At the revTPSS level, Cs₂PdTeO₆ [P-3m1, No. 164] shows a volume of 19.6 Å³/atom. According to PBEsol, CuSnGeO5 [C2/c] has a volume of 12.0 Å³/atom. At the r2SCAN level, SiN₂ [Pa-3, No. 205] shows a volume of 7.3 Å³/atom. According to r2SCAN, NbPd₃Pt₅ [Imm2, No. 44] has a volume of 15.3 Å³/atom. According to PET-MAD-S 1.6 (machine-learned potential), K₂NaLaF₆ [P4/mcc, No. 124] has a volume of 17.8 Å³/atom. At the PBEsol level, MgHgZnS₃ [Imm2, No. 44] shows a volume of 22.3 Å³/atom. At the PBEsol level, InGaAlSb3 [Cm] shows a volume of 30.6 Å³/atom. According to MACE-MPA-0 (machine-learned potential), MgTlO₆Br [P-31m, No. 162] has a volume of 13.3 Å³/atom. At the HSE06 level, B2 CsBr shows a volume of 41.4 Å³/atom. According to PBEsol, NiCo₂HfO₆ [R3, No. 146] (+1.6% biaxial strain in the (0001) plane) has a volume of 9.6 Å³/atom. At the LDA level, FeBr₄ [I-42m, No. 121] shows a volume of 26.6 Å³/atom. According to r2SCAN+SOC, Sr2Pt3LiAs4 [P-4m2] has a volume of 20.0 Å³/atom. At the PET-OMat-S (machine-learned potential) level, CdHgZn2Te4 [Cm] (-0.5% biaxial strain in the (001) plane) shows a volume of 32.9 Å³/atom. At the HSE06+D3 level, HfS₃ [P2₁/m, No. 11] shows a volume of 20.6 Å³/atom. According to PBEsol, Hf₄Mo₃ [C2/m, No. 12] has a volume of 18.3 Å³/atom. Measurements on CoPt (P4/mmm) find a volume of 13.34 Å³/atom (diffraction). At the SCAN+rVV10 level, L10 CoPt shows a volume of 12.9 Å³/atom. Experiment gives C38H22 (P21/c) at ambient pressure a volume of 10.64 Å³/atom (173 K, diffraction). At the r2SCAN+D3(BJ) level, C₃₈H₂₂ [P2₁/c, No. 14] (at 0.5 GPa) shows a volume of 9.8 Å³/atom. At the PBEsol level, CdMg₅Te₆ [P3m1, No. 156] shows a volume of 33.5 Å³/atom. When P (Cmce) is measured, the volume is 19.03 Å³/atom (293 K, diffraction). At the HSE06+D3(BJ) level, P [Pa-3, No. 205] shows a volume of 31.5 Å³/atom. According to PBEsol, ZrIr₆Al [P4/mmm, No. 123] has a volume of 14.6 Å³/atom. According to BEEF-vdW, Co₇Sn [Fm-3m, No. 225] has a volume of 12.2 Å³/atom. At the r2SCAN level, BaSrTi₂O₆ [P4mm, No. 99] shows a volume of 12.4 Å³/atom. At the HSE06 level, RbNaPb₂Bi₂ [P3m1, No. 156] shows a volume of 38.5 Å³/atom. At the PBEsol level, Ba₃SrFe₂Se₉ [P3m1, No. 156] (remark: not the ground state) shows a volume of 27.8 Å³/atom.